| crystal | space group | method | heat of formation [eV per atom] | observed |
|---|---|---|---|---|
| scheelite-type O₄PbW | I4₁/a | DFT-LDA | -2.2 | formation enthalpy -1121 kJ/mol (298 K, Kubaschewski's thermochemical tables) |